DFT results

* Cu3Au-type SnPd3: DFT-PBEsol bulk modulus 179 GPa
* Ga2AlP2Sb (space group I-4m2): DFT-PBEsol bulk modulus 72 GPa
* AlCoRhTi (space group P4mm): DFT-PBEsol bulk modulus 202 GPa
* AlPb (space group P4/mmm): DFT-PBEsol bulk modulus 53 GPa
* C15 Rh2Lu (space group Fd-3m): PET-OMAD-S (machine-learned potential) bulk modulus 170 GPa
* rock-salt LaSb (space group Fm-3m): DFT-PBEsol bulk modulus 57 GPa [expt.: bulk modulus 71.5 GPa (powder, high-pressure X-ray diffraction)]
* Mo2Ti (space group I4/mmm): EAM (force field) bulk modulus 201 GPa
* L21 InAg2Sc: DFT-PBEsol bulk modulus 100 GPa
* AlMo3 (space group Pm-3m): EAM (force field) bulk modulus 124 GPa
* Zn2STe (space group R3m), +0.75% (0001) biaxial strain: DFT-PBEsol bulk modulus 58 GPa
* beta-AlCo: DFT-PBE bulk modulus 180 GPa [expt.: bulk modulus 162 GPa (CsCl type)]
* Zn4SO3 (space group P-43m): DFT-PBEsol bulk modulus 122 GPa
* L21 InAg2Y: PET-OMAD-S (machine-learned potential) bulk modulus 82 GPa
* CsCl-type AlRh: DFT (LDA) bulk modulus 226 GPa
* CaPb3Se4 (space group Pm-3m): PET-OMAD-S (machine-learned potential) bulk modulus 48 GPa
* GaScN2 (space group R-3m): DFT-PBEsol bulk modulus 220 GPa
* Cd4TeS3 (space group Cm): PET-OMAD-S (machine-learned potential) bulk modulus 53 GPa
* Al2CuNi (space group P4/mmm): PET-OMat-S (machine-learned potential) bulk modulus 139 GPa
* MoTaN2 (space group P-6m2): PET-OMat-S (machine-learned potential) bulk modulus 354 GPa
* PbSn2La (space group P4/mmm): PET-OMAD-S (machine-learned potential) bulk modulus 54 GPa
* Zn2CaP2 (space group P-3m1): PET-OMAD-S (machine-learned potential) bulk modulus 72 GPa
* AgSrP (space group P63/mmc): DFT-PBEsol bulk modulus 63 GPa
* cubic SrF2, at p = 3 GPa: DFT-PBEsol bulk modulus 87 GPa [expt.: SrF2 (fluorite, Fm-3m) at ambient pressure: bulk modulus 71.3 GPa (295 K, adiabatic, ultrasonic pulse)]
* Li2NaAs (space group Fm-3m): DFT-PBEsol bulk modulus 36 GPa